{"formula": "GeSi7", "sg": "P3m1", "xc": "rev-vdW-DF2", "remark": "doubtful: it includes the strain energy of another functional's geometry", "formation enthalpy [eV/atom]": 0.03}
{"formula": "NiPdSi2", "sg": "P21", "case": "at 12 GPa", "xc": "GGA-PBEsol", "lattice constant a [Å]": 4.408, "b lattice parameter [Å]": 4.777, "lattice parameter c [Å]": 4.528, "density ρ [g/cm^3]": 7.715, "average nearest-neighbor distance [Å]": 2.364, "smallest first-neighbour distance of nickel [Å]": 2.356}
{"formula": "Ag5CuSn2", "sg": "Pm", "case": "+2% uniaxial strain along [010]", "xc": "r²SCAN", "lattice constant a [Å]": 7.838, "b lattice parameter [Å]": 4.777, "lattice parameter c [Å]": 7.852, "density ρ [g/cm^3]": 9.593, "average nearest-neighbor distance [Å]": 2.870, "⟨ε⊥⟩ [%]": -0.761}
{"formula": "Cd2SSe", "sg": "P3m1", "case": "+1% uniaxial strain along [0001]", "xc": "GGA-PBEsol", "minimum optical phonon frequency ω_min at the Γ point (imaginary modes negative) [cm^-1]": 37.64}
{"formula": "TiTaCoAl", "sg": "No. 47", "xc": "GGA-PBE", "density of states within about 0.2 eV of the Fermi energy [states/eV per atom]": 1.036, "mean magnitude of the group velocity on the Fermi surface [10⁵ m/s]": 3.341}
{"formula": "RuTa3O8", "sg": "No. 65", "xc": "PET-OMat-S (machine-learned potential)", "minimum optical phonon frequency ω_min at the Γ point (imaginary modes negative) [cm^-1]": -60.49}
{"formula": "WMoO5", "sg": "C2/m", "case": "C2/m order with 86% unlike pairs", "xc": "PET-OMat-S (machine-learned potential)", "bulk modulus K [GPa]": 171}
{"formula": "WTe2", "sg": "No. 205", "xc": "r²SCAN+rVV10+SOC", "transverse wave speed cT in a polycrystalline solid [km s⁻¹]": 2.285, "Debye temperature derived from elastic moduli [K]": 261.4, "experiment": "WTe2 (Pmn21): Debye temperature = 134 K (from the heat capacity)"}
{"formula": "Bi5SbTe6", "sg": "No. 156", "xc": "GFN1-xTB (tight binding)", "single-crystal elastic constant C11 [GPa]": 71.32, "single-crystal elastic constant C12 [GPa]": 39.44, "single-crystal elastic constant C13 [GPa]": 36.76, "single-crystal elastic constant C33 [GPa]": 56.20, "single-crystal elastic constant C44 [GPa]": -4.72}
{"formula": "GaScO3", "sg": "No. 155", "xc": "r²SCAN", "remark": "doubtful", "directionally averaged hole effective mass (harmonic mean) [m_0]": 1.427}
{"formula": "MgMn2Te3", "sg": "No. 164", "xc": "SevenNet-l3i5 (machine-learned potential)", "shear modulus (VRH average) [GPa]": 14.35, "aggregate Young's modulus Y (VRH) [GPa]": 38.37, "single-crystal elastic constant C11 [GPa]": 70.12, "single-crystal elastic constant C12 [GPa]": 37.46, "single-crystal elastic constant C13 [GPa]": 27.24, "single-crystal elastic constant C33 [GPa]": 44.29}
{"formula": "TiPtS4", "sg": "P2/m", "case": "at 1.5 GPa", "xc": "revTPSS", "remark": "doubtful: the gap is so narrow that the bands may be crossed or inverted", "theoretical band gap [eV]": 0.06}
{"formula": "ordered WSe0.5Te1.5", "sg": "No. 11", "xc": "r²SCAN", "remark": "doubtful: it includes the strain energy of another functional's geometry", "formation enthalpy [eV/atom]": -0.23}
{"formula": "MoRuSe2Te2", "sg": "No. 10", "case": "2 GPa", "xc": "GGA-PBE", "theoretical band gap [eV]": 0.00}
{"formula": "Mn4NiP", "sg": "Pccm", "xc": "GGA-PBE", "lattice constant a [Å]": 5.297, "b lattice parameter [Å]": 5.545, "lattice parameter c [Å]": 4.696}
{"formula": "C15 CaIr2", "sg": "No. 227", "xc": "GGA-PBE", "density of states within about 0.2 eV of the Fermi energy [states/eV per atom]": 0.998, "shear modulus (VRH average) [GPa]": 62.69, "aggregate Young's modulus Y (VRH) [GPa]": 167.2, "single-crystal elastic constant C11 [GPa]": 229.9, "single-crystal elastic constant C12 [GPa]": 136.0, "single-crystal elastic constant C44 [GPa]": 76.06}